Computed values

Cs2AgFe3F12 (C2/m, #12) was studied in PBE+U, where its net magnetic moment μ equals 0.28 Bohr magnetons per atom.
Within r2SCAN meta-GGA, PbCaFeBiO6 (F-43m, #216) is found to have a net magnetic moment μ of 0.49 Bohr magnetons per atom.
La3Ti2AlO9 (P-3m1, #164) (+4.5% shear strain between [0001] and [11-20]) was studied in DFT (PBEsol), where its net magnetic moment μ equals 0.04 Bohr magnetons per atom.
MnFePtCo5 (Pmmm, #47) (-1.2% uniaxial strain along [001]) was studied in DFT (PBEsol) (remark: doubtful), where its net magnetic moment μ equals 1.49 Bohr magnetons per atom.
VNbO4 (I-4m2, #119) (-0.5% biaxial strain in the (001) plane) was studied in DFT (PBE), where its net magnetic moment μ equals 0.31 Bohr magnetons per atom.
BaMnO2S (P4/mmm) (on the lattice of BaTiO2S) was studied in DFT (PBEsol), where its net magnetic moment μ equals 0.67 Bohr magnetons per atom.
Within r2SCAN meta-GGA, Mn3TeO6 (R-3) (-0.75% biaxial strain in the (11-20) plane) (remark: not the ground state) is found to have a net magnetic moment μ of 1.50 Bohr magnetons per atom.
Fe2SnSi (P-6m2, #187) was studied in DFT (PBEsol), where its net magnetic moment μ equals 0.57 Bohr magnetons per atom.
In the lab, CoPt (P4/mmm) shows a net moment of 1.2 μB/atom. Within PW91, CoPt (Pm-3m, #221) is found to have a net magnetic moment μ of 1.17 Bohr magnetons per atom.
Within revPBE, Ca3MnReSe7 (I4mm, #107) is found to have a net magnetic moment μ of 0.35 Bohr magnetons per atom.
Within DFT (PBE), RuNi6Al (P4/mmm, #123) (-0.8% uniaxial strain along [110]) is found to have a net magnetic moment μ of 0.45 Bohr magnetons per atom.
Experiment gives FeCo (Pm-3m) a saturation moment per atom of 2.35 μB (CsCl type (B2), atomically ordered). Within DFT (PBE), B2 FeCo (Pm-3m, #221) is found to have a net magnetic moment μ of 2.27 Bohr magnetons per atom.
Co2NiGaN (P4/mmm) was studied in DFT (PBE), where its net magnetic moment μ equals 0.29 Bohr magnetons per atom.
K2MnS2 (Ibam, #72) (+0.8% uniaxial strain along [100]) was studied in DFT (PBEsol), where its net magnetic moment μ equals 1.00 Bohr magnetons per atom.
Within PBE+U, CoNbO4 (C2/m, #12) is found to have a net magnetic moment μ of 0.00 Bohr magnetons per atom.
Within DFT (PBEsol), ScVAs2 (R-3m, #166) is found to have a net magnetic moment μ of 0.39 Bohr magnetons per atom.
Within PBE+D3(BJ), LiVNBr (P-6m2) is found to have a net magnetic moment μ of 0.10 Bohr magnetons per atom.
Within DFT-LDA, IrMoO4 (Cmmm, #65) (at 20 GPa) (remark: not the ground state) is found to have a net magnetic moment μ of 0.06 Bohr magnetons per atom.
ZrNbTi2O8 (C222, #21) was studied in DFT (PBE), where its net magnetic moment μ equals 0.05 Bohr magnetons per atom.
Within DFT (PBEsol), RhCo (R-3m, #166) (-1% biaxial strain in the (11-20) plane) is found to have a net magnetic moment μ of 0.87 Bohr magnetons per atom.
CaHoPd2 (Fm-3m, #225) (+3% biaxial strain in the (001) plane) was studied in DFT (PBEsol) (remark: not the ground state), where its net magnetic moment μ equals 0.90 Bohr magnetons per atom.
LiNiPO4 (Pnma) was studied in HSEsol (remark: not the ground state), where its net magnetic moment μ equals 0.29 Bohr magnetons per atom.
Experimentally, unstrained CdCr2S4 (spinel, Fd-3m) has a saturation moment per atom of 0.843 μB. spinel CdCr2S4 (Fd-3m, #227) (-1% biaxial strain in the (001) plane) was studied in r2SCAN meta-GGA, where its net magnetic moment μ equals 0.86 Bohr magnetons per atom.
Ba2TiFeO6 (P4/mmm, #123) was studied in DFT (PBE), where its net magnetic moment μ equals 0.34 Bohr magnetons per atom.
Co2SiGe (P4/mmm, #123) (+2% uniaxial strain along [110]) was studied in r2SCAN meta-GGA, where its net magnetic moment μ equals 0.47 Bohr magnetons per atom.
CrS2 (Fd-3m, #227) (-1.5% biaxial strain in the (001) plane) was studied in DFT (PBEsol), where its net magnetic moment μ equals 0.67 Bohr magnetons per atom.
Within PBE+U, RbBe3NiF9 (P-6c2) is found to have a net magnetic moment μ of 0.14 Bohr magnetons per atom.
Within HSE06 hybrid DFT, H12CuSnN2O6 (P-1, #2) is found to have a net magnetic moment μ of 0.05 Bohr magnetons per atom.
A 2D form of CoO2 (+3.2% uniaxial strain in its plane, at right angles to a shortest lattice vector, other dimensions held) was studied in WC, where its net magnetic moment μ equals 0.32 Bohr magnetons per atom.
Within DFT (PBEsol), MnSe (Fm-3m) (remark: not the ground state) is found to have a net magnetic moment μ of 2.16 Bohr magnetons per atom.
V3Co4NiSi4 (Pm, #6) was studied in DFT (PBE), where its net magnetic moment μ equals 0.14 Bohr magnetons per atom.
Within PBE+U, LiVSiO4 (Cmcm, #63) is found to have a net magnetic moment μ of 0.00 Bohr magnetons per atom.